DFT results

## rhombohedral antimony triselenide
optB88-vdW results
volume: 28 Å³ per atom
observed: Sb2Se3 (Pnma): volume 27.09 Å³/atom (diffraction)